First-principles data

crystal  space group  case  theory  result  measured
Sc2Os3Al  P63/mmc  -  DFT-PBEsol  direction-averaged CLTE (PBEsol, full QHA, T = 300 K) 8.6 10⁻⁶/K; magnitude ratio of negative to positive mode contributions to the CTE at 300 K (PBEsol) 0.0 %; mismatch between the PBEsol mean linear thermal expansion coefficient over 300–1000 K and 8 × 10⁻⁶ K⁻¹ 0.7 10⁻⁶/K  -
Li3(OH)2I  Pmmn, orthorhombic  -  r2SCAN+D4  formation enthalpy -1.6 eV/atom  -
K2CdGe2F12  P-4, tetragonal  gap: G0W0, wavelength: 193, thickness: 500  r2SCAN with independent particles and G0W0's gap, at 193 nm  refractive index n at 193 nm (below the direct band gap) 1.39; optical birefringence at λ = 193 nm (provided ħω is below the direct bandgap) 0.002  -
BaSn2S3  Cm, monoclinic  -  r2SCAN+rVV10  density ρ 4.79 g/cm³; ΔE vs. competing phases 49 meV per atom; atomisation energy per atom 4.22 eV/atom  BaSn2S3 (β, orthorhombic): density 5.055 g/cm³ (powder, calculated from X-ray cell)
SrGa  Pm-3m, cubic  -  DFT-r2SCAN  spectral width of the hyperbolic region 0.00 eV; chroma C* 9; L* value 80; a* value 7; yellowness (b*) -6; flat-surface absorptance averaged over the solar spectrum 33 %  -
mercuric iodide  P-3m1, trigonal  -  r2SCAN+rVV10  mean atomic volume 36 Å3/atom  HgI2 (P42/nmc): volume 39.67 Å³/atom (200 K, diffraction)
ScInPb6  Fm-3m, cubic  -  r2SCAN+rVV10  mean atomic volume 28 Å3/atom  -
Na2PdH2  I4/mmm, tetragonal  -  DFT-r2SCAN  formation enthalpy -0.3 eV/atom  -